formula & symmetry & case & functional & remark & V/N [Å³ per atom] & lab value \\
\hline
NaCl-type BaS & - & - & LDA & - & 31.0 & volume = 32.58 Å³/atom (diffraction) \\
YScGa$_4$N$_6$ & No. 8 & - & GGA-PBE & - & 13.1 & - \\
Mo2Se3Te & P3m1 & -1.2% biaxial strain in the (0001) plane & SevenNet-0+D3(BJ) (machine-learned potential) & - & 20.9 & - \\
In$_4$B$_4$As$_3$Sb$_5$ & No. 25 & - & GGA-PBEsol & - & 23.4 & - \\
t-Se & - & - & r²SCAN & - & 29.1 & volume = 27.10 Å³/atom (diffraction) \\
WTiO$_4$ & No. 31 & at 4 GPa & r²SCAN & - & 10.7 & - \\
MgZn$_3$S$_4$ & No. 156 & +1.5% biaxial strain in the (0001) plane & GGA-PBEsol & - & 20.4 & - \\
ZnSnPAs & No. 25 & -1% uniaxial strain along [010] & revPBE+D3(BJ) & - & 23.2 & - \\
WMoS$_3$Se & No. 156 & - & vdW-DF & - & 20.6 & - \\
Mn$_5$FeGe$_2$ & No. 38 & - & SevenNet-0 (machine-learned potential) & - & 11.9 & - \\
hcp Ag & No. 194 & - & PET-OMat-S (machine-learned potential) & - & 17.9 & volume = 17.81 Å³/atom (diffraction) \\
In$_3$Ga$_2$P$_5$ & No. 160 & -4.5% biaxial strain in the (0001) plane & GFN1-xTB (tight binding) & - & 23.1 & - \\
zinc-blende SiGe & - & - & PET-OMAD-S (machine-learned potential) & - & 21.2 & - \\
Hf3Mo2WC3N3 & P31m & +1% biaxial strain in the (0001) plane & GGA-PBEsol & - & 11.1 & - \\
hcp Co & P63/mmc & - & MACE-MPA-0 (machine-learned potential) & - & 10.9 & volume = 11.07 Å³/atom (diffraction) \\
Hf6GaSn & P-6m2 & - & PET-OMat-S (machine-learned potential) & - & 21.0 & - \\
cubic perovskite CsHgF3 & Pm-3m & +1.2% biaxial strain in the (001) plane & PET-OMat-S (machine-learned potential) & - & 20.7 & unstrained CsHgF3 (Pm-3m): volume = 19.09 Å³/atom (diffraction) \\
TiZr3O8 & Amm2 & - & GGA-PBE & - & 11.3 & - \\
SrCaO$_2$ & No. 166 & - & GGA-PBE & - & 15.9 & - \\
TiMoN2 & C2/m & +1.6% biaxial strain in the (100) plane & PET-MAD-S 1.6 (machine-learned potential) & - & 10.1 & - \\
Ni$_2$GaAl$_2$ & No. 156 & - & PET-MAD-S 1.6 (machine-learned potential) & - & 13.5 & - \\
InAgO & No. 67 & at 15 GPa & PET-OMat-S (machine-learned potential) & doubtful: it relaxed to a cell whose proportions differ from the given one's by over 8% & 15.5 & - \\
ZrPtSb$_2$Br$_2$ & No. 6 & - & rVV10 & - & 27.2 & - \\
CoCu & No. 187 & - & SevenNet-l3i5 (machine-learned potential) & - & 11.4 & - \\